First-principles data

We ran PBE on Fe5Co2PdNi2 in #123 (at 4 GPa) and found that its relative volume change is -2.055 %.
We ran r2SCAN on 6H-carborundum in #186 (started as P63mc (form 1)) and found that its ΔEf is -0.36 eV per atom. When it is measured, the formation enthalpy is -65.2 kJ/mol, or -0.338 eV/atom (6H, 298 K).
When face-centered cubic elemental silver is calculated with GFN1-xTB (tight binding), the atomic volume is 18.9 Å³ per atom. In experiments on it, the volume is 16.87 Å³/atom (diffraction).
We ran PBEsol0 on InAl2As3 in #156 (-3% biaxial strain in the (0001) plane, other dimensions held) and found that its calculated minimum direct energy gap is 2.392 eV.
When a sheet of MgNiClBr3 is calculated with WC (remark: doubtful: it includes the strain energy of another functional's geometry), the ΔEf is -1.16 eV per atom.
When MgZnO2 in #166 is calculated with SevenNet-0 (machine-learned potential), the atomic volume is 9.9 Å³ per atom.
We ran PBEsol on epsilon-zirconium(II) hydride in #139 and found that its bulk modulus is 141 GPa. Experimentally, it has a bulk modulus of 125 GPa.
When Zr4Cr3Mn5 in #194 is calculated with PBE, the atomic volume is 14.7 Å³ per atom.